PBE gives HgZnSe2 in P63mc (on the lattice of HgZnS2) a nearest-neighbor distance averaged over all atoms of 2.425 Å and a mean distance d_avg of the 4 nearest atoms from the Se site of 2.485 Å.
r2SCAN gives NaBaNbBiO6 in #216 (pressure: 12 GPa) a computed VBM–CBM gap of 0.00 eV.
RPBE predicts that ScBi2GaO6 in R3 has a computed VBM–CBM gap of 3.09 eV.
PBE+D3(BJ) predicts that Ga2Se3 in R-3m has a D(E) averaged from about 0.2 eV below to about 0.2 eV above E_F of 0.189 states/eV per atom.
PBE predicts that MnSnBi in #69 (under biaxial strain of -1.5% in the (010) plane) has an atomic volume of 22.2 Å3/atom.
PBEsol gives Cs2CuNbSe4 in #70 (+1.5% [001] uniaxial strain) a ΔE vs. the undeformed cell of 0.347 meV atom⁻¹ and a tension-positive uniaxial stress of 0.264 GPa.
In the lab, ZnS (8-layer polytype, P63mc) shows a volume of 19.71 Å³/atom (diffraction). r2SCAN gives ZnS in #194 an atomic volume of 16.4 Å3/atom.
LDA predicts that Pb2ZrTiO6 in #25 (+1.5% equibiaxial strain in (010), other strain components zero) has a ΔE vs. the undeformed cell of 5.029 meV atom⁻¹ and a ⟨σ_∥⟩ (tension positive) of 3.856 GPa.